{"formula": "Ti2NbAl9", "sg": "C2/m", "xc": "DFT (PBEsol)", "remark": "doubtful: it includes the strain energy of another functional's geometry", "ΔH_f [eV atom⁻¹]": -0.41}
{"formula": "TaFeSb", "sg": "F-43m, No. 216", "case": "on the lattice of VFeSb", "xc": "DFT (PBEsol)", "largest on-site spin moment [Bohr magnetons]": 0.000}
{"formula": "Lu3NbO7", "sg": "Cmcm", "xc": "HSE06@PBE", "calculated minimum direct band gap [eV]": 4.854, "experiment": "Lu3NbO7 (alloy, Fm-3m): band gap 3.8 eV (absorption edge in optical transmission)"}
{"formula": "SrZnF4", "sg": "Cmc21, No. 36", "xc": "PET-MAD-S 1.6 (machine-learned potential)", "remark": "without LO-TO splitting", "highest Γ-point phonon frequency [cm^-1]": 487}
{"formula": "KLaHf2Se6", "sg": "P4/mmm", "xc": "DFT (PBEsol)", "remark": "without LO-TO splitting", "highest Γ-point phonon frequency [cm^-1]": 271}
{"formula": "SiO2", "sg": "Pna21", "case": "+3.6% uniaxial strain along [010]", "xc": "PET-OMat-S (machine-learned potential)", "strain energy per atom [meV atom⁻¹]": 3.553, "uniaxial stress (tension positive) [GPa]": 2.011}
{"formula": "MgCd5O6", "sg": "P31m, No. 157", "xc": "revTPSS", "calculated minimum direct band gap [eV]": 0.185}
{"formula": "PtCu5", "sg": "P4/mmm, No. 123", "xc": "DFT (PBE)", "atomic volume [Å³/atom]": 12.7}